* wurtzite gallium(III) antimonide (No. 186), gap: G0W0, wavelength: 365, period: 100, width: 30, height: 150: Meep, on r2SCAN with the gap of G0W0 from r2SCAN WGP extinction ratio at 365 nm 51.9 dB, 365 nm transmittance as a wire-grid polarizer 54 %
* Ca2Pt3O8 (R-3m): HSE06 calculated VBM–CBM gap 3.0 eV
* CaLa$_2$C$_6$ (No. 14), temperature: 900, bands: hse06, carriers: electrons, doping: 19: AMSET without the carriers' screening of phonons (r2SCAN's bands fitted to HSE06's, with spin-orbit coupling) S (AMSET, n$_e$ = 10¹⁹ cm⁻³, T = 900 K) -536 uV/K, AMSET-calculated power factor (PF) at 900 K, maximised over electron concentration 10.6 μW/(cm K²), (S²σ)_max along the best-performing axis (n-type, T = 900 K, AMSET) 17.0 μW/(cm K²), AMSET peak σS² along the most favourable axis divided by σS² along the least favourable axis at equal n-type doping and 900 K 3.5, zT_max (n-type, 900 K, assumed κ$_{lat}$) 0.70
* Sc3Au3Sb4 (I-43d), temperature: 600, bands: hse06, carriers: holes, doping: 19: AMSET without the carriers' screening of phonons (r2SCAN's bands fitted to HSE06's, with spin-orbit coupling) Seebeck coefficient calculated with AMSET at 600 K and a hole concentration of 10¹⁹ cm⁻³ 562 uV/K, maximum p-type power factor at 600 K from AMSET 76.2 μW/(cm K²), (S²σ)_max for hole doping along the highest-PF axis (AMSET, T = 600 K) 76.2 μW/(cm K²), AMSET p-type PF_best/PF_worst at 600 K and the optimal doping for the best axis 1.0, p-type zT_max at 600 K for an assumed κ$_{lat}$ 2.38
* TaVIr$_2$Ge$_2$ (No. 122): r²SCAN elastic shear modulus 80 GPa, Young's modulus 213 GPa
* Cs$_2$TiSnW$_2$O$_8$(AsO$_4$)$_2$ (No. 1): DD-r2SCANH with spin-orbit coupling calculated VBM–CBM gap 6.6 eV
* Hf$_2$Rh$_5$PtB (No. 8): r²SCAN volume per atom 14 Å^3/atom
* BiNbO2(SeO3)2 (Aem2): r2SCAN+rVV10 net magnetic moment μ 0.0 μ_B/atom
* wurtzite zinc telluride (No. 186): HSEsol net magnetic moment μ 0.0 μ_B/atom
* calcium monoaluminate (No. 4): r²SCAN volume per atom 13 Å^3/atom; vs experiment: CaAl2O4 (P21/c): volume = 12.76 Å³/atom (diffraction)
* cubic cerium palladium selenide (CePd₃Se₄) (Pm3̄n, No. 223): r²SCAN (remark: the magnetic order is undecided) maximum magnetic moment on an individual atom 0.92 μB, saturation magnetization 0.06 T, magnitude of the spin polarization at the Fermi level 26 %, ferromagnetic stabilization energy relative to the lowest competing magnetic order 2 meV per magnetic atom
* cubic ZnB₄Se₃ (P4̄3m, No. 215): r²SCAN ΔE$_f$ 0.6 eV atom⁻¹